* Cu₂Ir₂O₃S₃ (Cm, No. 8): DFT (r2SCAN) volume 15 Å³/atom
* Mo₄Sc₃ (I4/mmm, No. 139): DFT (PBEsol) volume 18 Å³/atom
* ZnAlAsS (R3m): DFT (PBEsol) volume 21 Å³/atom
* O₉PbSr₃Zr₂ (P-3m1, No. 164): hybrid DFT (HSE06) volume 14 Å³/atom
* IrMo₃Nb₄ (Pmmm, No. 47): PET-OMAD-S (machine-learned potential) volume 16 Å³/atom
* aluminum(III) oxide (P2₁/c, No. 14): SevenNet-0 (machine-learned potential) volume 10 Å³/atom [experiment: Al2O3 (R-3c): volume = 8.53 Å³/atom (diffraction)]
* MoNbSSe₅W (Cm, No. 8): r²SCAN+D3(BJ) volume 20 Å³/atom
* Cu₂Ni₄Pt (P-1, No. 2): DFT (r2SCAN) volume 12 Å³/atom
* θ-Al2Cu (I4/mcm): PET-OMat-S (machine-learned potential) volume 15 Å³/atom [experiment: volume = 14.96 Å³/atom (diffraction)]
* CoCu₃Ti₄ (I4mm, No. 107): r²SCAN+rVV10 volume 14 Å³/atom
* Ba₂Ge₆MgN₆O₆ (R-3, No. 148): hybrid DFT (HSE06) volume 15 Å³/atom
* Br₂H₂Hf₂STe (Pm, No. 6): r²SCAN+D3(BJ) volume 20 Å³/atom